DFT results

trigonal HfSSe (space group P3m1), (0001) plane strained biaxially by +2%, remaining dimensions unchanged by DFT-PBE -> calculated bandgap 0.79 eV
Ti2S3Se, sheet, +2% uniaxial strain along a shortest lattice vector by GFN1-xTB (tight binding) -> calculated bandgap 0.53 eV
cubic lanthanum niobium oxide LaNbO3 (space group Pm-3m) by DFT-r2SCAN -> calculated bandgap 0.00 eV
trigonal Ga2NAs (space group P3m1), ε_biax = +2.4% in the (0001) plane by revPBE -> calculated bandgap 0.00 eV
orthorhombic barium lead tin oxide BaPbSn2O6 (space group Pmm2) by DFT-PBEsol -> calculated bandgap 0.54 eV
trigonal CdSiSb2 (space group P3m1) by DFT-r2SCAN -> calculated bandgap 0.00 eV
monoclinic AlB2N2P (space group Cm), uniaxially strained by -1.5% along [001] by GW (G₀W₀@PBE) -> calculated bandgap 1.76 eV
NbWO4 (space group Cm) by DFT-PBE -> calculated bandgap 0.00 eV
BaSrHf2O6 (space group P4/mmm), +0.8% biaxial strain in the (001) plane by HSE06@PBE -> calculated bandgap 5.31 eV
rosiaite-type PbSb2O6 by HSE06@PBE -> calculated bandgap 3.12 eV [expt.: band gap 3.54 eV (powder, UV-vis diffuse reflectance)]
trigonal ordered In0.5Ga0.5P (space group P3m1), ε_biax = -2.4% in the (0001) plane by GW (G₀W₀@LDA) -> calculated bandgap 1.46 eV [expt.: unstrained In0.5Ga0.5P (alloy, F-43m): band gap 1.9 eV (298 K, direct, random alloy (disordered Ga/In))]
trigonal ordered In0.5Ga0.25Al0.25N (space group P3m1), P3m1 configuration, 10% heteroatomic pairs by DFT-PBEsol -> calculated bandgap 0.19 eV
Cd3SeTe2 (space group I-4m2), at 3 GPa by DFT-PBEsol -> calculated bandgap 0.61 eV
NiCl2, sheet by DFT-HSE06 -> calculated bandgap 4.18 eV
ZnSn3O4 (space group P4mm) by rVV10 -> calculated bandgap 1.24 eV
orthorhombic copper iron tin sulfide Cu2FeSnS4 (space group Fmm2), uniaxially strained by +0.5% along [100] by PBE0 -> calculated bandgap 1.91 eV [expt.: unstrained Cu2FeSnS4 (I-42m): optical gap 1.33 eV (powder, solvothermal spheres 0.4-0.6 um, approximate value)]
wurtzite GaN (space group P63mc), +1.2% uniaxial strain along [1-100] by HSE06@PBE -> calculated bandgap 3.13 eV [expt.: unstrained GaN (wurtzite, P63mc): band gap 3.39 eV (298 K)]
TiSi2O6 (space group C222), on the lattice of SnSi2O6 by DFT-PBEsol -> calculated bandgap 4.02 eV
tetragonal ordered Cd0.5Hg0.5Cl2 (space group P-4m2) by GW (G₀W₀@PBEsol) -> calculated bandgap 3.33 eV
tetragonal intermetallic MgLuIn3Tl3 (space group P-4m2) by PW91 -> calculated bandgap 0.00 eV
cubic rubidium calcium fluoride RbCaF3 (space group Pm-3m) by DFT-r2SCAN -> calculated bandgap 7.44 eV [expt.: band gap 10.9 eV]
tetragonal ordered Sc0.5Al0.5N (space group I41/amd) by DFT-PBEsol -> calculated bandgap 0.84 eV
tetragonal tungsten vanadium nitride WVN2 (space group P4/mmm) by HSEsol -> calculated bandgap 0.00 eV
ordered W0.75Mo0.25S2, atomically thin sheet, uniaxial strain εyy = -2%, y in-plane and ⊥ shortest lattice vector by HSE06@PBE -> calculated bandgap 2.40 eV